First-principles data

compound & space group & case & functional & remark & result & measured \\
\hline
orthorhombic nickel monosulfide & #36 & - & LDA & - & near-Fermi-level density of states (DOS, window half-width ≈ 0.4 eV) 0.953 states/eV per atom & - \\
tetragonal Ba2F3H3Na2 & #115 & - & GW (G0W0 from PBE) & - & calculated min. direct gap 5.743 eV & - \\
tetragonal nickel disilicide & #140 & +2.4% biaxial strain parallel to (001) & PBEsol & - & strain along the (001) plane normal -1.294 % & - \\
sulvanite copper niobium sulfide & - & - & PBE & - & formation energy -0.68 eV per atom & - \\
BiS6Sb3 & - & nanosheet, uniaxial ΔL/L0 = +1% along the in-plane direction orthogonal to a shortest lattice vector & LDA & doubtful & valence band maximum below the vacuum level 5.33 eV & - \\
w-boron nitride & #186 & +1.6% biaxial strain parallel to (11-20) & PBEsol & - & frequency of the lowest Γ-point optical mode (negative values denote imaginary frequencies) 464.3 cm-1; average high-frequency dielectric constant 4.681; static refractive index n(0) averaged over directions 2.163 & unstrained BN (cubic): electronic permittivity = 4.5 (polycrystal, 298 K, hot-pressed compact of crystallites, infrared reflectivity oscillator analysis); unstrained BN (phase not stated): refractive index = 2.14 (ceramic, at 1e+06 nm, at 300 GHz, partly sample-dependent) \\
SiC & P3m1 & - & HSEsol & - & calculated min. direct gap 3.863 eV & SiC (3C, F-43m): smallest direct gap = 6.0 eV (298 K) \\
hexagonal GeSi & #187 & - & PBEsol & doubtful: the gap is so narrow that the bands may be inverted & effective mass of electrons 0.39 m_0 & - \\
ε-FeSi & P213 & - & PBEsol & - & G_VRH 146.5 GPa; Young's modulus E in the Hill approximation 364.8 GPa; elastic stiffness constant C11 411.3 GPa; elastic stiffness constant C12 151.8 GPa; elastic stiffness constant C44 158.9 GPa; ν_VRH 0.245 & shear modulus = 116.5 GPa (ultrasonic interferometry with synchrotron X-rays), Young's modulus = 310 GPa, C11 = 346.3 GPa (single crystal, 6.5 K, ultrasonic pulse-echo), C12 = 112.9 GPa (single crystal, 292.8 K, ultrasonic pulse-echo), C44 = 125.2 GPa (single crystal, 300 K) \\
B1 zinc sulphide & - & - & TPSS & doubtful: it includes the strain energy of another functional's geometry & ΔE relative to P63mc (form 1) 229.3 meV per atom & - \\
cubic CoFe & #221 & constrained to the FePd lattice & PBE & - & largest single-site spin moment (m_max) 3.019 Bohr magnetons & unstrained Fe0.5Co0.5 (alloy): ordered moment = 2.9 μB (for Fe, neutron diffraction) \\
GeSe & - & sheet & HSE06@PBE & - & calculated min. direct gap 1.251 eV & - \\
Fe2GeN4 & Fd-3m & - & PBEsol & - & density ρ 6.245 g cm⁻³; mean NN distance 1.877 Å; lattice constant a 7.996 Å; mean radius of the first coordination shell around the nitrogen site 1.856 Å & - \\
orthorhombic CdMgSSe & #25 & -0.5% uniaxial strain parallel to [010] & HSE06@PBE & - & calculated band gap Eg 2.57 eV & - \\
orthorhombic FeNbO6Pb2 & #25 & FM & B3LYP & doubtful: the run may have ended in a false, metastable or unconverged electronic or spin state & net magnetic moment μ 0.43 μB/atom & - \\
ErHfC4 & Pmmm & +0.5% biaxial strain in the (010) plane & PET-OMat-S (machine-learned potential) & - & V/N 10.4 Å3/atom & - \\
orthorhombic AlAs2In2Sb & #44 & -1.2% uniaxial strain parallel to [001] & r²SCAN & - & calculated band gap Eg 0.45 eV & - \\
alpha-quartz germania & #154 & - & revPBE & - & V/N 14.9 Å3/atom & volume = 13.54 Å³/atom (298 K, diffraction) \\
hexagonal BaCd10Sr & #191 & - & PET-OMAD-S (machine-learned potential) & - & elastic stiffness constant C44 24.67 GPa & - \\
hexagonal antiperovskite Ba3NSb & #194 & - & PBEsol & - & formation energy -0.96 eV per atom & - \\
CsSn2AsBr2 & P-6m2 & - & r²SCAN & without LO-TO splitting & highest-frequency Γ mode without LO–TO splitting 157 cm-1 & - \\
monoclinic AlInNa2O12Si4 & #5 & -1.2% biaxial strain parallel to (001) & PBE & - & calculated min. direct gap 4.464 eV & - \\
hexagonal Al9CaCr & #194 & - & PBE & - & lattice constant a 7.443 Å; unit cell dimension c 8.414 Å & - \\
orthorhombic potassium stannate & #62 & +4.5% biaxial strain parallel to (100) & MACE-MPA-0 (machine-learned potential) & - & V/N 20.0 Å3/atom & unstrained K2SnO3 (Pnma): volume = 17.66 Å³/atom (diffraction) \\